CaYMn4Ge4 (P4/mmm, tetragonal) | r2SCAN | density of states at the Fermi energy 0.28 per eV per atom
YTi4N6 (Cmcm, orthorhombic) | r2SCAN | average Y Bader charge 2.00 e | average Ti Bader charge 2.01 e | average N Bader charge -1.67 e
FrGa3 (I-4m2, tetragonal) | r²SCAN shifted to the HSE06 gap | refractive index in the long-wavelength limit 5.36 | optical permittivity ε_opt 28.7 | refractive index at 589 nm 4.70 | birefringence Δn at long wavelengths 0.803 | birefringence Δn at 589 nm 1.371 | photon energy at which the direct absorption coefficient reaches 1 μm⁻¹ 0.62 eV
La2YRh4Sb3 (P-4m2) | r2SCAN | net spin moment 0.1 Bohr magnetons per atom
Sr2Mg12Sn7 (P-6) | r2SCAN | NN Mg–Sn separation 2.82 Å | NN Sr–Sn separation 3.54 Å
Mn4GaSnC2 (P-6m2, hexagonal) | r2SCAN | net spin moment 0.0 Bohr magnetons per atom
Cu(VO)2(PO4)2 (P21/c) | r²SCAN+U | electron density-of-states effective mass 8.9 mₑ | conduction-band effective DOS at 300 K 6.6e+20 cm⁻³ | energy distance to the next-lowest conduction band with the same spin orientation 0.00 eV | mh 12 mₑ | density-of-states mass md* for holes 13 mₑ | effective density of states in the valence band at 300 K 1.1e+21 cm⁻³
CuAg4 (I4/mmm, tetragonal) | r2SCAN | interband imaginary permittivity ε″ at 0.5 eV 19 | interband imaginary permittivity ε″ at 0.75 eV 9.1 | interband imaginary permittivity ε″ at 1 eV 2.7 | interband imaginary permittivity ε″ at 1.25 eV 1.2 | interband imaginary permittivity ε″ at 1.5 eV 0.66 | interband imaginary permittivity ε″ at 2 eV 0.65
ZnGa2Te2Se2 (C2) | r²SCAN+rVV10 | second-order elastic constant C44 35.0 GPa | second-order elastic constant C55 16.6 GPa | second-order elastic constant C66 32.8 GPa | second-order elastic constant C15 -1.4 GPa | second-order elastic constant C25 -0.1 GPa | second-order elastic constant C35 -0.1 GPa
Cs2ZnH4 (Pnma, orthorhombic) | r2SCAN | volume 21 Å³ per atom
Mg2MnPd4Sb (R-3m, rhombohedral) | r2SCAN | net spin moment 0.0 Bohr magnetons per atom
La3MnGa3Ge2 (P-62m, hexagonal) | r2SCAN | net spin moment 0.0 Bohr magnetons per atom
BaScBi2 (C2/m, monoclinic) | r²SCAN+rVV10 | unscreened Drude plasma frequency ħω_p 2.78 eV | smallest principal value of unscreened ħω_p 0.79 eV | lowest plasmon energy 10.40 eV | solar-weighted absorptance of an optically thick sample 59 % | luminous transmittance of a 10 nm thick film 34 % | spectral width of the indefinite-permittivity range 0.71 eV
Fe2RhIr3 (Cmcm) | r2SCAN | volume 14 Å³ per atom
HfTiMo (Amm2, orthorhombic) | r2SCAN | net spin moment 0.0 Bohr magnetons per atom
YNi4ZnGa2 (R-3m, rhombohedral) | r2SCAN | shear elastic modulus 48.3 GPa | Young modulus 129 GPa | Poisson's ratio ν 0.33 | density 7.74 g/cm³ | bulk modulus 124 GPa | A^U 0.86
ThPtSi (I41md, tetragonal) | r2SCAN | formation energy per atom -1.3 eV/atom
Ca5Ge2As2 (Cmce, orthorhombic) | r²SCAN+rVV10 | maximum local spin magnetic moment μ_spin within a sphere 0.16 μB | energy change from the most favourable altermagnetic order to the most favourable competing order -2.4 meV per magnetic atom
Y2RhIn (P4/mmm) | r2SCAN | average interband dielectric loss factor ε″ over the 800–2500 nm band 29
Cs4CaSn3Se9 (R3, rhombohedral) | r²SCAN+rVV10 | Vzz(Ca) -0.39 ×10²¹ V/m² | (Vxx − Vyy)/Vzz at the Ca site 0.00 | magnitude of the Ca quadrupole coupling constant 0.387 MHz | highest zero-field quadrupole resonance frequency of the Ca nuclei 0.083 MHz | Vzz(Sn) 9.86 ×10²¹ V/m² | (Vxx − Vyy)/Vzz at the Sn site 0.90
Cs3RbNp2Te6 (C2/m, monoclinic) | r²SCAN+rVV10 | DOS-weighted average of E − E_VBM over occupied Np 5f states -1.08 eV | number of electrons in occupied 5s states per Te atom 1.7 | DOS-weighted average of E − E_VBM over occupied Te 5s states -9.94 eV | number of electrons in occupied 5p states per Te atom 4.7 | DOS-weighted average of E − E_VBM over occupied Te 5p states -1.37 eV
CaAuGa3 (I4mm) | r2SCAN | density of states at the Fermi energy 0.33 per eV per atom
K3CdF7 (Cm, monoclinic) | r2SCAN | electron eff. mass (7° off the (100) normal) 7.3 mₑ | effective mass of electrons at an angle of 7° to the crystallographic c axis 45 mₑ
B6P (R-3m) | r2SCAN | shear elastic modulus 203 GPa | Young modulus 459 GPa | Poisson's ratio ν 0.13 | density 2.61 g/cm³ | bulk modulus 206 GPa | A^U 0.02 [experiment: shear modulus = 205 GPa (polycrystal, derived from nanoindentation modulus and X-ray bulk modulus), Young's modulus = 454 GPa (polycrystal, nanoindentation), Poisson's ratio = 0.11 (polycrystal, derived from nanoindentation modulus and X-ray bulk modulus), density = 2.599 g/cm³ (boron carbide type, 300 K, pycnometric), bulk modulus = 192 GPa (rhombohedral, alpha-boron related, powder, 300 K, synchrotron X-ray diffraction in diamond anvil cell)]